DFT results

Within HSE, orthorhombic BaAcAgO$_{3}$ (Pmmn) is found to have a calculated minimum direct energy gap of 2.05 eV.
monoclinic KVMoO$_{6}$ (Cm) was studied in HSE, where its calculated minimum direct energy gap equals 4.31 eV.
monoclinic Zn$_{10}$As$_{2}$S$_{13}$ (Cm) was studied in HSE, where its calculated minimum direct energy gap equals 2.42 eV.
C6H6N4 (P-1) was studied in HSE06+D3, where its calculated minimum direct energy gap equals 4.19 eV, its calculated density equals 1.43 g/cm3 and its energy relative to competing phases equals 166 meV/atom.
Within r2SCAN+D4, triclinic Ge$_{3}$TeF$_{6}$ (P1) is found to have a calculated minimum direct energy gap of 2.05 eV.
Within HSE, tetragonal K$_{2}$SnTe$_{5}$ (I4/mcm) is found to have a calculated minimum direct energy gap of 1.06 eV.
Within PBE0, orthorhombic CsWO$_{2}$(AsO$_{4}$) (Fddd) is found to have a calculated minimum direct energy gap of 5.61 eV and a calculated density of 5.32 g/cm3.
orthorhombic Li$_{4}$TiO$_{4}$ (Cmcm) was studied in r²SCAN, where its calculated minimum direct energy gap equals 5.20 eV.
monoclinic KCd$_{4}$V$_{3}$O$_{12}$ (C2/c) was studied in HSE, where its calculated minimum direct energy gap equals 4.11 eV.
Within HSE, tetragonal MgSn$_{4}$O$_{2}$(BO$_{3}$)$_{2}$ (P$\bar{4}$) is found to have a calculated minimum direct energy gap of 3.20 eV.
Within r²SCAN, SiO2 (Pna21) is found to have a calculated minimum direct energy gap of 6.46 eV. Experimentally, SiO2 (P42/mnm) has an optical gap of 8.75 eV (single crystal, 290 K, optical absorption threshold).
Within HSE, monoclinic CsInTe$_{2}$ (C2/c) is found to have a calculated minimum direct energy gap of 2.31 eV and a calculated band gap with SOC of 2.03 eV. As measured, CsInTe2 (I4/mcm) has a band gap of 2.16 eV.
orthorhombic SnBrF (Pnma) was studied in HSE, where its calculated minimum direct energy gap equals 3.76 eV.
Within HSE, PbZnTe2 (P3m1) is found to have a calculated minimum direct energy gap of 1.57 eV.
monoclinic CsAsO$_{2}$ (Pc) was studied in HSE, where its calculated minimum direct energy gap equals 4.64 eV.
Within HSE, hexagonal NbHS$_{2}$ (P6$_{3}$/mmc) is found to have a calculated minimum direct energy gap of 2.77 eV.